formula; space group; theory; volume [Å³ per atom]; experiment
cesium silver selenide CsAg3Se2; No. 164; DFT-PBE; 36; CsAg3Se2 (C2/m): volume = 26.02 Å³/atom (diffraction)
beryllium manganese sulfide BeMn4S5; No. 156; DFT-r2SCAN; 20; -
sodium barium titanium selenide Na2BaTiSe4; No. 70; DFT-PBE; 30; -
copper zinc technetium oxide Cu2ZnTcO6; No. 2; DFT-r2SCAN; 11; -